At the LAK level, Si2GeSn (Cm) shows a density of states within about 0.2 eV of the Fermi energy of 0.332 states/eV per atom and a Fermi velocity averaged over the Fermi surface of 8.710 10⁵ m/s.
According to LAK, RuPtGa₂ (Fm-3m) has a density of states within about 0.2 eV of the Fermi energy of 0.374 states/eV per atom.
At the HSE12 level, Ag2BC2 (I4/mmm) (on the lattice of Mg2BC2) shows a density of states within about 0.2 eV of the Fermi energy of 0.291 states/eV per atom.
At the BLYP level, RhPtZnSn (Pmmm) shows a density of states within about 0.2 eV of the Fermi energy of 0.387 states/eV per atom.
According to DFT-LDA, TaRu₂Co (P4/mmm) has a density of states within about 0.2 eV of the Fermi energy of 1.060 states/eV per atom and a Fermi velocity averaged over the Fermi surface of 4.098 10⁵ m/s.
At the HSE06 hybrid DFT level, Mo₂RuRh₃Si₂ (I4mm) (-1.6% axial strain in the [110] direction) shows a density of states within about 0.2 eV of the Fermi energy of 0.298 states/eV per atom.
According to vdW-DF-cx, LaRhGe (P-6m2) has a density of states within about 0.2 eV of the Fermi energy of 0.968 states/eV per atom and a Fermi velocity averaged over the Fermi surface of 3.414 10⁵ m/s.
At the r2SCAN meta-GGA level, LaYGeSe (R3m) shows a density of states within about 0.2 eV of the Fermi energy of 0.180 states/eV per atom, a Fermi velocity averaged over the Fermi surface of 3.751 10⁵ m/s, an intraband plasma frequency ωp (isotropic average) of 1.517 eV, a ħω_p,ab of 1.571 eV, a Drude ħω_p (c-axis component) of 1.403 eV and a ⟨ρλ⟩ (orientational average) of 96.14 10⁻¹⁶ Ω m².
At the HSE06 hybrid DFT level, WP2 (Cmc21) (+2% biaxial strain in the (001) plane) shows a density of states within about 0.2 eV of the Fermi energy of 0.158 states/eV per atom, a ΔE vs. the undeformed cell of 15.72 meV/atom and an average of the two in-plane principal stresses (tension taken as positive) of 8.429 GPa.
According to DFT (PBEsol), Hf₃ZrCN₃ (I4mm) (lattice parameters set to Hf₃TiCN₃ values) has a density of states within about 0.2 eV of the Fermi energy of 0.257 states/eV per atom.
At the r2SCAN+rVV10 level, TaMn₄Pt (F-43m) (remark: doubtful: the average over energy may be far from the value at the Fermi level itself, and can even change the other way) shows a density of states within about 0.2 eV of the Fermi energy of 1.199 states/eV per atom.
At the HSE06 hybrid DFT level, Ru₂CuAl (P4/mmm) shows a density of states within about 0.2 eV of the Fermi energy of 0.440 states/eV per atom and a Fermi velocity averaged over the Fermi surface of 6.577 10⁵ m/s.
At the r2SCAN meta-GGA level, CuPd (P-6m2) shows a density of states within about 0.2 eV of the Fermi energy of 0.449 states/eV per atom, a Fermi velocity averaged over the Fermi surface of 6.420 10⁵ m/s, an arithmetic mean of the Voigt and Reuss shear moduli of 55.57 GPa, an E_VRH of 150.6 GPa, an elastic tensor component C11 of 254.0 GPa and an elastic tensor component C12 of 136.3 GPa.
According to r2SCAN meta-GGA, PtFe₃ (R-3m) has a density of states within about 0.2 eV of the Fermi energy of 0.709 states/eV per atom, a Fermi velocity averaged over the Fermi surface of 3.828 10⁵ m/s, a spin polarisation in the vicinity of the Fermi level of -57.69 % and a largest local magnetic moment (spin contribution) of 3.076 Bohr magnetons. Experiment gives PtFe3 (Pm-3m) an ordered moment of 2.7 μB (for Fe).
According to r2SCAN+rVV10, Heusler Co2MnSb (Fm-3m) has a density of states within about 0.2 eV of the Fermi energy of 0.195 states/eV per atom, a Fermi velocity averaged over the Fermi surface of 8.211 10⁵ m/s, a spin polarisation in the vicinity of the Fermi level of 99.76 % and a largest local magnetic moment (spin contribution) of 3.637 Bohr magnetons.
According to AM05, CaMg2Hg2 (I4/mmm) has a density of states within about 0.2 eV of the Fermi energy of 0.512 states/eV per atom.
At the r2SCAN+D3(BJ)-ATM level, Cu (Fm-3m) (-1% uniaxial strain along [001]) shows a density of states within about 0.2 eV of the Fermi energy of 0.283 states/eV per atom, a Fermi velocity averaged over the Fermi surface of 11.45 10⁵ m/s, an intraband plasma frequency ωp (isotropic average) of 9.328 eV, a ħω_p,ab of 9.329 eV, a Drude ħω_p (c-axis component) of 9.326 eV and a ⟨ρλ⟩ (orientational average) of 6.502 10⁻¹⁶ Ω m². Measurements on unstrained Cu (Fm-3m) find a plasma energy of 8.88 eV (Drude fit to measured dielectric function), a plasma energy of 8.8 eV (Drude fit to optical data) and a plasma energy of 8.7 eV (Drude fit with constant interband permittivity).
According to TM, CdSn₃Te₄ (P4/mmm) has a density of states within about 0.2 eV of the Fermi energy of 0.179 states/eV per atom.
At the DFT-LDA level, CrRh₂ (P6₃/mmc) (under biaxial strain of -1% in the (11-20) plane) shows a density of states within about 0.2 eV of the Fermi energy of 0.776 states/eV per atom, a ΔE vs. the undeformed cell of 5.196 meV/atom and an average of the two in-plane principal stresses (tension taken as positive) of -6.555 GPa.
At the r2SCAN meta-GGA level, Y4PAsBi2 (P2/m) shows a density of states within about 0.2 eV of the Fermi energy of 0.141 states/eV per atom.
At the DFT-LDA level, TiTaNi₂Al₄ (Pmm2) (-2% axial strain in the [001] direction) shows a density of states within about 0.2 eV of the Fermi energy of 0.773 states/eV per atom.
According to r2SCAN meta-GGA, C49 ZrSi₂ (-3% equibiaxial strain in (001), other strain components zero) has a density of states within about 0.2 eV of the Fermi energy of 0.175 states/eV per atom, a ΔE vs. the undeformed cell of 29.65 meV/atom and an average of the two in-plane principal stresses (tension taken as positive) of -10.18 GPa.
At the r2SCAN+rVV10 level, LuScSe₂ (P4/mmm) shows a density of states within about 0.2 eV of the Fermi energy of 0.527 states/eV per atom and a Fermi velocity averaged over the Fermi surface of 7.119 10⁵ m/s.
At the DFT-LDA level, Hf₂CS (R3m) (remark: doubtful: the average over energy may be far from the value at the Fermi level itself, and can even change the other way) shows a density of states within about 0.2 eV of the Fermi energy of 0.101 states/eV per atom.
At the r2SCAN+rVV10 level, LuO₃ (Cmcm) shows a density of states within about 0.2 eV of the Fermi energy of 1.079 states/eV per atom.
At the HSE06 hybrid DFT level, Y₂SnS (R-3m) (lattice parameters set to Y₂GeS values) shows a density of states within about 0.2 eV of the Fermi energy of 0.335 states/eV per atom and a Fermi velocity averaged over the Fermi surface of 5.066 10⁵ m/s.
At the r2SCAN meta-GGA level, Mg₂PtPd (I4/mmm) shows a density of states within about 0.2 eV of the Fermi energy of 0.233 states/eV per atom, a Fermi velocity averaged over the Fermi surface of 10.23 10⁵ m/s, an intraband plasma frequency ωp (isotropic average) of 6.879 eV, a ħω_p,ab of 6.309 eV, a Drude ħω_p (c-axis component) of 7.896 eV and a ⟨ρλ⟩ (orientational average) of 12.02 10⁻¹⁶ Ω m².
At the optB88-vdW level, Ti₂TaCu₃ (P2/m) shows a density of states within about 0.2 eV of the Fermi energy of 1.091 states/eV per atom.
According to DFT (PBEsol), CaYIr₂ (P4/mmm) has a density of states within about 0.2 eV of the Fermi energy of 0.484 states/eV per atom, an arithmetic mean of the Voigt and Reuss shear moduli of 41.08 GPa, an E_VRH of 109.7 GPa, an elastic tensor component C11 of 150.2 GPa, an elastic tensor component C12 of 93.45 GPa and an elastic tensor component C13 of 95.76 GPa.
According to WC, MgAg₂SnSe₄ (P-42m) (+3% axial strain in the [001] direction) has a density of states within about 0.2 eV of the Fermi energy of 0.106 states/eV per atom.
According to HSE06 hybrid DFT, Hf2TiZrN4 (P2/m) (on the lattice of Hf2TiNbN4) has a density of states within about 0.2 eV of the Fermi energy of 0.308 states/eV per atom.
According to mBEEF, PtAg₃ (Pm-3m) (under biaxial strain of -1% in the (111) plane) has a density of states within about 0.2 eV of the Fermi energy of 0.300 states/eV per atom, a Fermi velocity averaged over the Fermi surface of 9.227 10⁵ m/s, a ΔE vs. the undeformed cell of 2.194 meV/atom and an average of the two in-plane principal stresses (tension taken as positive) of -2.197 GPa.